Formula	Space group	System	experiment	Functional	Remark	Result
TaNbMo3	I4mm	-	-	r2SCAN	-	volume 16.5 Å³ per atom
Ni2PtTe6	R-3	-	-	r2SCAN	-	longitudinal speed of sound in a polycrystal 2.988 km/s; transverse speed of sound in a polycrystal 1.623 km/s; elastic Debye temperature 186.4 K
CdZn2In2O6	R3m, no. 160	+1.5% biaxial strain in the (11-20) plane	-	HSE06	-	lowest optical phonon at the zone centre (negative if imaginary) 46.39 cm⁻¹
ordered Cd0.75Zn0.25Te	Amm2, no. 38	+3% uniaxial strain along [100], other dimensions held	-	r2SCAN+rVV10+SOC	-	calculated band gap 0.83 eV
Na3RbAg2Bi2	Pm, no. 6	-	-	HSE06	-	calculated smallest direct gap 0.884 eV
AcCuF6	C2/m	at 2.5 GPa	-	HSE06	-	highest zone-centre vibration of the computed cell 599.3 cm⁻¹; largest spin moment on one atom 1.310 μB
NbCu3	I4/mmm, no. 139	-	-	HSE06	doubtful: it includes the strain energy of another functional's geometry	formation energy 0.15 eV per atom
PbHg3S4	I-42m, no. 121	-	-	HSE06	-	calculated smallest direct gap 2.099 eV
MgK2ZnH5F	I4mm	-	-	PET-MAD-S 1.6 (machine-learned potential)	-	formation energy -0.74 eV per atom
PdBr4	I41md	-	-	MS-B86bl	doubtful: it relaxed to a cell whose proportions differ from the given one's by over 8%	volume 30.1 Å³ per atom
PbHgS2	P-3m1	-	-	HSE06	-	calculated band gap 0.40 eV
MgNb2Si2	P4/mbm	-	-	PBEsol	-	bulk modulus 154 GPa
HfNbPd	P4/nmm, no. 129	-	-	mBEEF	-	formation energy -0.49 eV per atom
Nb2TaRh	P4/mmm, no. 123	-	-	PET-OMat-S (machine-learned potential)	-	shear modulus (Hill average) 49.34 GPa; Young's modulus (Hill average) 136.5 GPa; elastic constant C11 242.1 GPa; elastic constant C12 195.4 GPa; elastic constant C13 156.7 GPa; elastic constant C33 255.8 GPa
WMoSn	I4/mmm, no. 139	-	-	vdW-DF3-opt2	-	density of states within about 0.2 eV of the Fermi level 0.351 states/eV per atom
Rb2InScS4	P-3m1	-	-	optB88-vdW	-	formation energy -1.61 eV per atom
ScAlCO	R-3m, no. 166	-	-	SOGGA11	-	formation energy -1.70 eV per atom
LaNi2P2	I4/mmm, no. 139	at 7.5 GPa	LaNi2P2 (I4/mmm) at ambient pressure: resistivity = 152 μΩ cm (polycrystal, 300 K, four-probe ac)	PBEsol	-	resistivity at 300 K 18.8 μΩ cm
NbMoNiAl	F-43m, no. 216	-	-	LDA	-	formation energy -0.12 eV per atom
GaAl6P4As3	R3m, no. 160	-	-	PBEsol	-	lowest optical phonon at the zone centre (negative if imaginary) 43.94 cm⁻¹; mean electronic relative permittivity 9.151; long-wavelength refractive index (mean over directions) 3.025
InBPSb	R3m, no. 160	-	-	vdW-DF3-opt1	-	lowest optical phonon at the zone centre (negative if imaginary) 62.77 cm⁻¹
Ga5AlSb6	C222, no. 21	-	-	r2SCAN0	-	volume 28.4 Å³ per atom
CuAl3	Pm-3m, no. 221	on the lattice of TiAl3	-	r2SCAN	-	resistivity at 300 K 5.8 μΩ cm
NaSbTe2	R3m, no. 160	-	-	PBEsol+D3	doubtful: it includes the strain energy of another functional's geometry	formation energy -0.42 eV per atom
CuAu-ordered CuInS2	P-4m2, no. 115	+3% biaxial strain in the (110) plane, other dimensions held	unstrained CuInS2 (I-42d): band gap = 1.53 eV (bulk)	LC-ωPBE	-	calculated band gap 6.06 eV
BiNbO4	I4_1/a, no. 88	-	-	r2SCAN+rVV10	-	formation energy -2.34 eV per atom
Na2AgInSe2	P-6m2	on the lattice of Na2AgAuSe2	-	PET-OMat-S (machine-learned potential)	without LO-TO splitting	highest zone-center phonon frequency 218 cm⁻¹
KSbTe2	R3m, no. 160	-	-	PBEsol	-	formation energy -0.50 eV per atom
Zr3P4	I-43d, no. 220	-	-	PET-OMat-S (machine-learned potential)	-	shear modulus (Hill average) 55.40 GPa; Young's modulus (Hill average) 145.4 GPa; elastic constant C11 204.4 GPa; elastic constant C12 91.91 GPa; elastic constant C44 54.86 GPa; Poisson's ratio (Hill average) 0.313
Hg5SSeTe3	R3m, no. 160	+2% uniaxial strain along [0001]	-	SevenNet-l3i5 (machine-learned potential)	-	volume 34.1 Å³ per atom
ZrNbMo2N4	Pmm2, no. 25	-	-	HSE06	-	density of states within about 0.2 eV of the Fermi level 0.179 states/eV per atom
CaCuN	P42/mmc	-	-	PET-MAD-S 1.6 (machine-learned potential)	-	bulk modulus 98 GPa